First-principles data

Crystal, Symmetry, measured, Functional, Average volume per atom [A^3/atom]
BiSc₄Se₃, P4/nmm, -, rev-vdW-DF2, 21.8
La₂GeTe, R-3m, -, DFT-HSE06, 32.7
La2Ag2Ti2GeO10, I4/mmm, -, DFT-r2SCAN, 12.2
CsNa2Ba2H5Br2, I4/mmm, -, DFT-r2SCAN, 22.4
Ba₄Sc₂Hf₂O₁₁, Ima2, -, DFT-r2SCAN, 15.5
molybdenum monoboride, Pnma, MoB (I41/amd): volume = 10.23 Å³/atom (diffraction), DFT-r2SCAN, 10.3
Mn₄AlB₅, Cmcm, -, DFT-r2SCAN, 8.9
silicon, C2/m, "Si (Fd-3m): volume = 20.02 Å³/atom (298 K, diffraction)", DFT-r2SCAN, 20.4
CsAsS₂, C2/m, -, r2SCAN+rVV10, 35.5
Mo₂₆Sb, Im-3m, -, DFT (LDA), 15.2
Th₂Ir₂Pt₄Ga, C2/m, -, DFT-r2SCAN, 18.6
Ta₃SbO₉, P2₁/m, -, DFT-HSE06, 13.9
TiAsS₂, P-3m1, -, DFT-r2SCAN, 21.7
BiRu₃O₉, R-3, -, HSE06+D3, 12.6
Rh₃BO₆, Pnma, -, DFT-r2SCAN, 9.8
Na2LiBa4AgTe4F4, P-4m2, -, r2SCAN+rVV10, 25.7